DFT results

Task: estimate the DFT-LDA result for AuGa7 in Fm-3m.
Answer: average volume per atom 17.0 Å3/atom

Task: estimate the HSE result for double perovskite Sr2AlTaO6 in Fm-3m (at 2.5 GPa).
Answer: average volume per atom 11.6 Å3/atom

Task: estimate the PET-OMat-S (machine-learned potential) result for MnPt5 in Cmmm (+2% biaxial strain in the (010) plane).
Answer: average volume per atom 15.5 Å3/atom

Task: estimate the vdW-DF3-opt1 result for Ti2MoRu in Fm-3m, cubic.
Answer: average volume per atom 14.7 Å3/atom

Q: What does GGA-PBEsol give for MgGeP2O8 in C2/m, monoclinic?
A: The average volume per atom is 10.5 Å3/atom.

Task: estimate the HSE12s result for Nb2SiP in P4mm, tetragonal.
Answer: average volume per atom 15.4 Å3/atom

Q: What does MACE-MPA-0+D3(BJ) (machine-learned potential) give for BaS3 in P-421m, tetragonal (+1% (001) biaxial strain)?
A: The average volume per atom is 25.5 Å3/atom.
When unstrained BaS3 (P21212) is measured, the volume is 24.16 Å³/atom (diffraction).

Q: What does r²SCAN give for Ra3Sr3S2O4 in P-1, triclinic?
A: The average volume per atom is 24.5 Å3/atom.

Q: What does GGA-PBEsol give for ordered GaAs0.5Sb0.5 in Pmn21, orthorhombic?
A: The average volume per atom is 25.5 Å3/atom.

Q: What does HSE give for CaMgO2 in P3121, trigonal?
A: The average volume per atom is 13.9 Å3/atom.

Task: estimate the HSE result for Y2NiSi in Amm2.
Answer: average volume per atom 21.4 Å3/atom

Q: What does rev-vdW-DF2 give for Hf3ZrN4 in P4/mmm?
A: The average volume per atom is 11.7 Å3/atom.

Q: What does CHGNet 0.3.0 (machine-learned potential) give for double perovskite NaLa2TaO6 (-2.4% (010) biaxial strain)?
A: The average volume per atom is 13.9 Å3/atom.

Task: estimate the SevenNet-l3i5 (machine-learned potential) result for Mg2Ge3O8 in C2/m.
Answer: average volume per atom 10.8 Å3/atom

Task: estimate the SG4 result for PtGe2 in Pnnm.
Answer: average volume per atom 17.3 Å3/atom
As measured, PtGe2 (Pnnm) has a volume of 17.39 Å³/atom (diffraction).

Task: estimate the PET-OMat-S (machine-learned potential) result for Ga2AlP2As in I-4m2 (at 4 GPa).
Answer: average volume per atom 20.7 Å3/atom

Q: What does GGA-PBEsol give for SrBiBO4 in C2/m, monoclinic?
A: The average volume per atom is 13.9 Å3/atom.

Q: What does optB88-vdW give for In2GaP3 in I-4m2, tetragonal (P = 1 GPa)?
A: The average volume per atom is 24.6 Å3/atom.

Q: What does GGA-PBEsol give for Zr2As in I4/mmm, tetragonal (uniaxially strained by +1% along [001])?
A: The average volume per atom is 19.2 Å3/atom.

Task: estimate the GGA-PBEsol result for In2NP in P3m1, trigonal (+1.5% (0001) biaxial strain).
Answer: average volume per atom 20.4 Å3/atom

Task: estimate the MACE-MPA-0 (machine-learned potential) result for NbAu5 in Cmmm, orthorhombic (uniaxially strained by -2.4% along [001]) (remark: doubtful: it relaxed to a cell whose proportions differ from the given one's by over 8%).
Answer: average volume per atom 18.0 Å3/atom

Task: estimate the HSE result for Au3AgNi2 in P4/mmm, tetragonal (remark: doubtful: the cell isn't fully relaxed).
Answer: average volume per atom 15.6 Å3/atom

Task: estimate the HSEsol result for MgZnCd2Te4 in Pm, monoclinic.
Answer: average volume per atom 32.1 Å3/atom

Task: estimate the r²SCAN result for CdZn6S7 in R3m.
Answer: average volume per atom 20.3 Å3/atom